DFT results

| Crystal | Space group | System | Method | Lattice thermal conductivity κL in the c direction at 300 K from the phonon BTE with the r2SCAN functional [W m-1 K-1] | experimental value |
|---|---|---|---|---|---|
| M′-type SmTaO4 | - | temperature: 300 | r²SCAN | 8.49 | - |
| NaI (sodium iodide) | Fm-3m, #225 | temperature: 300 | r2SCAN+rVV10 | 2.14 | thermal conductivity = 1.8 W/(m K) (300 K) |